Simulation summary

* La2ZrAu3Al4 (space group P-4m2): r²SCAN theoretical electronic band gap Eg with SOC included 0.00 eV
* Hf2NbFe5B2 (space group P4/mbm): r²SCAN μ0M 0.11 T, spin polarisation at the Fermi level -29 %
* Cr2MnFe (space group F-43m): r²SCAN μ0M 0.70 T, spin polarisation at the Fermi level 96 %
* strontium titanium oxide (space group R-3): r²SCAN volume 13 A^3/atom [expt.: SrTiO3 (Pm-3m): volume 11.91 Å³/atom (diffraction)]
* Cs4YI7 (space group C2/m): r²SCAN+rVV10 Cs 5p orbital occupancy per atom 6.0, Cs 5p-band center vs. VBM (occupied states) -7.40 eV, Y 4d orbital occupancy per atom 1.8, I 5p orbital occupancy per atom 5.6, I 5p-band center vs. VBM (occupied states) -1.17 eV
* Y8Sn5P (space group I-4): r²SCAN P 3p orbital occupancy per atom 4.0, phosphorus 3p band centre (filled states only, Fermi level at zero) -3.35 eV
* CsFeBP2O8(OH) (space group P21/c): r²SCAN+U Pugh ratio (K/G) 1.52, longitudinal wave speed cL 4.94 km/s, shear sound velocity 2.92 km/s, average sound velocity 3.24 km/s, Debye characteristic temperature 410 K, κL,min 1.1 W/m·K
* CaAg2HfF8 (space group Pmmm): r²SCAN modulus of elasticity in shear 28.1 GPa, Young's modulus E 75.3 GPa, Poisson's ratio 0.34, crystal density 5.87 g/cm^3, K 78.0 GPa, elastic anisotropy (universal index) 0.81
* Ba2GeTe2S2 (space group P21/m): HSE theoretical band-gap energy 1.6 eV
* IrCuZn (space group P3m1): r²SCAN CIELAB lightness 84, a* value -1, colour coordinate b* 1, CIELAB chroma C* 2
* Ti2PtCu (space group P4/mmm): r²SCAN ε′(633 nm) -5.6, Im(ε) at 633 nm 15
* Bi2Pd3RhO8 (space group P-1): r²SCAN E_form -1.0 eV/atom